Simulation summary

At the MACE-MPA-0+D3(BJ) (machine-learned potential) level, Bi$_2$InSbTe$_6$ (Pm, #6) shows an atomic volume of 32.4 A^3/atom. According to revPBE, gallium monoarsenide (GaAs) has an atomic volume of 24.5 A^3/atom. Measurements on it find a volume of 22.59 Å³/atom (diffraction). At the PET-OMat-S (machine-learned potential) level, CrFe (Pm-3m, #221) shows an atomic volume of 11.3 A^3/atom. According to Stillinger-Weber (force field), tiemannite (mercury(II) selenide) has an atomic volume of 28.2 A^3/atom. In experiments on HgSe (F-43m), the volume is 28.15 Å³/atom (diffraction). According to SevenNet-0 (machine-learned potential), ferroelectric lithium metaniobate (R3c, #161) has an atomic volume of 11.1 A^3/atom. In experiments on it, the volume is 10.62 Å³/atom (300 K, diffraction). At the PET-OMAD-S+D3(BJ) (machine-learned potential) level, corundum-type dirhodium trioxide shows an atomic volume of 10.3 A^3/atom. At the GGA-PBEsol level, Si2SnGe (P-4m2) shows an atomic volume of 24.0 A^3/atom. At the PBE+D3(BJ) level, Bi2Sb4Te9 (C2/m) shows an atomic volume of 32.2 A^3/atom. According to MACE-MPA-0 (machine-learned potential), Ge4BiSb3Te10 (Pm) has an atomic volume of 32.8 A^3/atom. According to GGA-PBE, Ti2AlSi2Ge (C2) has an atomic volume of 15.3 A^3/atom. According to MACE-MPA-0 (machine-learned potential), Pb$_3$S$_2$Se (P-3m1, #164) has an atomic volume of 28.3 A^3/atom. According to PBE+D3(BJ), ordered Al0.25In0.25Ga0.5P (No. 121) has an atomic volume of 21.8 A^3/atom. According to GGA-PBEsol, GaSbSeTe$_2$ (Imm2, #44) has an atomic volume of 26.5 A^3/atom. According to SevenNet-l3i5+D3(BJ) (machine-learned potential), SrCaTiMnO$_6$ (Pmmm, #47) has an atomic volume of 11.4 A^3/atom. According to PET-OMat-S (machine-learned potential), KInS$_2$ (R-3m, #166) has an atomic volume of 24.7 A^3/atom. Experimentally, KInS2 (C2/c) has a volume of 27.91 Å³/atom (diffraction). At the GGA-PBEsol level, SrZn$_3$Cu$_2$ (P6/mmm, #191) shows an atomic volume of 16.8 A^3/atom. At the PBE+U level, spinel MgRh$_2$O$_4$ shows an atomic volume of 11.5 A^3/atom. Experiment gives MgRh2O4 (Fd-3m) a volume of 11.08 Å³/atom (diffraction). At the GGA-PBEsol level, Ba$_4$Hf$_3$ZrS$_{12}$ (P-1, #2) shows an atomic volume of 23.9 A^3/atom. According to r2SCAN meta-GGA, NbN (I41md) has an atomic volume of 10.9 A^3/atom. In the lab, NbN (Fm-3m) shows a volume of 10.52 Å³/atom (diffraction). At the EAM (force field) level, MoSi2-type Zr$_2$Pd (I4/mmm, #139) shows an atomic volume of 21.0 A^3/atom. Measurements on Zr2Pd (I4/mmm) find a volume of 19.87 Å³/atom (diffraction). According to GGA-PBEsol, NaSbTeSe (P2/m, #10) has an atomic volume of 28.3 A^3/atom. At the GGA-PBE level, Li$_4$Ge$_4$Ta$_3$NbO$_{20}$ (Pm, #6) shows an atomic volume of 12.6 A^3/atom. At the CHGNet 0.3.0 (machine-learned potential) level, tetragonal tungsten silicide shows an atomic volume of 13.6 A^3/atom. Measurements on it find a volume of 13.48 Å³/atom (diffraction). At the PET-OMAD-S (machine-learned potential) level, La2YS3 (Immm) shows an atomic volume of 23.0 A^3/atom.